Computed values

Calculations on MgZr4Ni4Cu2Pb4Sn (I-4) with r²SCAN+rVV10 yield an average volume per atom of 18.8 A^3/atom.

With r²SCAN, we obtain for SiC (Pnma) an average volume per atom of 10.5 A^3/atom. As measured, SiC (R3m) has a volume of 10.33 Å³/atom (diffraction).

With r²SCAN, we obtain for tetragonal ordered Hf0.5Zr0.5CoSi4Sb2 (I422, no. 97) an average volume per atom of 19.1 A^3/atom.

Calculations on monoclinic LiGdHg30Se8S24 (Cm, no. 8) with r²SCAN+rVV10 yield an average volume per atom of 26.4 A^3/atom.

Calculations on tetragonal KSc2ThTe2 (P4/mmm, no. 123) with r²SCAN yield an average volume per atom of 28.6 A^3/atom.

Calculations on rhombohedral TlGeCl3 (R3m, no. 160) with r²SCAN+rVV10 yield an average volume per atom of 29.8 A^3/atom.

With HSE06, we obtain for monoclinic Al4H6C3(BP4O16)(PO4) (P2_1, no. 4) an average volume per atom of 12.7 A^3/atom.

Calculations on orthorhombic NbMoS4 (Pmmn, no. 59) (non-spin-polarized) with r²SCAN yield an average volume per atom of 19.5 A^3/atom.

With r²SCAN, we obtain for rhombohedral Al3RuO6 (R3, no. 146) an average volume per atom of 9.1 A^3/atom.

With r²SCAN, we obtain for AlZr4N3 (P63/mmc) an average volume per atom of 14.2 A^3/atom.

Calculations on tetragonal Ir10Cu2Au18Be10Al5 (I4/m, no. 87) with r²SCAN yield an average volume per atom of 13.8 A^3/atom.

With r²SCAN+D4, we obtain for rhombohedral BiGeTeSeI (R3m, no. 160) an average volume per atom of 31.8 A^3/atom.